ZrSnSr$_{2}$O$_{6}$ [Pmm2] / SevenNet-0 (machine-learned potential) / atomic volume 14.4 Å³/atom
AlB$_{7}$N$_{8}$ [Imm2] / GFN1-xTB (tight binding) (remark: doubtful: it relaxed to a cell whose proportions differ from the given one's by over 8%) / atomic volume 10.8 Å³/atom
hexagonal lithium phosphide / DFT-PBEsol / atomic volume 14.5 Å³/atom [experiment: volume = 14.63 Å³/atom (167 K, diffraction)]
ZnNaAs [P4/nmm], ε$_{biax}$ = +1.5% in the (001) plane / DFT (LDA) / atomic volume 19.3 Å³/atom
Ge$_{2}$SSe [R$\bar{3}$m] / DFT-PBEsol / atomic volume 20.2 Å³/atom
Li2TiWF12 [R-3m], +3% biaxial strain in the (0001) plane / PBE+D3(BJ) / atomic volume 16.5 Å³/atom
R8 silicon [R$\bar{3}$] / RPBE / atomic volume 18.6 Å³/atom [experiment: Si (Fd-3m): volume = 20.02 Å³/atom (diffraction)]
CuPtOSe [R3m], ε$_{biax}$ = -1% in the (10$\bar{1}$0) plane / PET-OMAD-S (machine-learned potential) / atomic volume 13.9 Å³/atom
Al$_{4}$Ga$_{4}$P$_{7}$As [P3m1] / PET-OMAD-S (machine-learned potential) / atomic volume 20.6 Å³/atom
Ni$_{2}$Co$_{3}$Si$_{10}$ [C2/m], ε$_{biax}$ = -4.5% in the (001) plane / DFT-PBEsol / atomic volume 12.0 Å³/atom
Fe3CoPt4Ni4 [Pmm2], -1% uniaxial strain along [100] / DFT-PBE / atomic volume 12.9 Å³/atom
MoWO$_{6}$ [P4/mmm], at a pressure of 10 GPa / DFT-r2SCAN / atomic volume 13.2 Å³/atom
GaAl$_{3}$N$_{4}$ [Pm$\bar{3}$m], ε$_{biax}$ = +0.75% in the (001) plane / LAK / atomic volume 8.7 Å³/atom
WTaSSe$_{3}$ [P3m1] / PBE+D3(BJ) / atomic volume 19.9 Å³/atom
B2 CoAl [Pm-3m], +4.5% uniaxial strain along [111] / SevenNet-0 (machine-learned potential) / atomic volume 11.9 Å³/atom
SnSiO$_{4}$ [Cmmm], ε$_{biax}$ = +1% in the (010) plane / rigid-ion Morse (force field) / atomic volume 10.2 Å³/atom